compound; space group; system; measured; method; remark; mean atomic volume [Å3/atom]
Ir1 Nb1; Pmma, orthorhombic; -; Ir1 Nb1 (P4/mmm): volume = 15.65 Å³/atom (diffraction); r²SCAN; -; 15.9
Ba3In2O5Se; P4/mmm; -; -; GGA-PBEsol; -; 18.5
Au6 Sn5; C2/m, monoclinic; -; -; GGA-PBEsol; -; 21.5
Al2 Cd2 Se3 Te2; P-3m1, trigonal; -; -; rev-vdW-DF2; -; 27.5
Al1 Ga1 In6 N8; P3m1, trigonal; -; -; PET-OMat-S (machine-learned potential); -; 14.7
Ge2 S3 Sn2 Te1; Cm, monoclinic; -; -; GGA-PBEsol; -; 23.4
Ag3TaSSe3; R3m; -; -; GGA-PBEsol; -; 27.9
Bi5 La6 Sb1; C2/m, monoclinic; +0.75% uniaxial strain along [100]; -; r²SCAN; -; 36.7
Cd4 Po2 S1 Se1; Ama2, orthorhombic; -; -; HSE; -; 32.4
Rb1 Se4 Tl1 Y2; P-6m2, hexagonal; +1% biaxial strain in the (11-20) plane; -; HSE; -; 30.3
TlNO2; P3121; -1.2% biaxial strain in the (0001) plane; -; HSE; -; 17.3
Ag7 Cu2; P-31m, trigonal; at 12 GPa; -; HSE03; -; 15.1
La1 Pd1 Zn1; Pnma, orthorhombic; -; -; SevenNet-l3i5 (machine-learned potential); -; 22.0
ordered Sn0.5Ge0.5O2; Cm, monoclinic; -; -; LAK; -; 12.6
Al3 Hf2 Ni1; R-3m, rhombohedral; -; -; r²SCAN; -; 16.1
Cu1 Hg1 Te3 Tl1; Cm, monoclinic; -; -; LDA; -; 31.4
Al4 Cu1 Ru1; C2/m, monoclinic; -; -; HSE; -; 13.9
C7H6N4S; P-1; -; volume = 11.13 Å³/atom (100 K, diffraction); rVV10; -; 10.6
Mo7 Ni1; P4/mmm, tetragonal; -; -; EAM (force field); -; 15.3
Al1 N6 W5; P3m1, trigonal; -; -; HISS+SOC; -; 11.3
Ta2TiCo9; R3m; -; -; GGA-PBEsol; -; 11.4
Al2 Cu1 Ti2; R3m, rhombohedral; -; -; GGA-PBEsol; -; 15.5
thortveitite-type scandium pyrogermanate; C2/m, monoclinic; at 6 GPa; -; LDA; -; 11.7
Ge1 Ni5 Si1; P4/mmm, tetragonal; -1% biaxial strain in the (110) plane; -; r²SCAN; -; 11.4
Hf2CrMn; Fm-3m; -1% uniaxial strain along [111]; -; r²SCAN; -; 16.6
In2Ga5PBi6; R3m; -; -; GGA-PBEsol; -; 31.7
Y4SnSbS2; P2/m; -2.4% biaxial strain in the (010) plane; -; r²SCAN; -; 24.8
ordered Ge0.4Si0.6; Imma, orthorhombic; -2% biaxial strain in the (010) plane; -; GGA-PBEsol; -; 20.4
RhCo6Pd; P-6m2; -; -; vdW-DF2; -; 12.9
As1 P1; C2/m, monoclinic; -; -; MS-B86bl; doubtful: it relaxed to a cell whose proportions differ from the given one's by over 8%; 19.8
β-gallium nitride; -; -; GaN (P63mc): volume = 11.52 Å³/atom (diffraction); Tersoff (force field); -; 11.4
Br1 Fe3 O8 Pb4; P4/mmm, tetragonal; at 3 GPa; -; SevenNet-0 (machine-learned potential); -; 15.1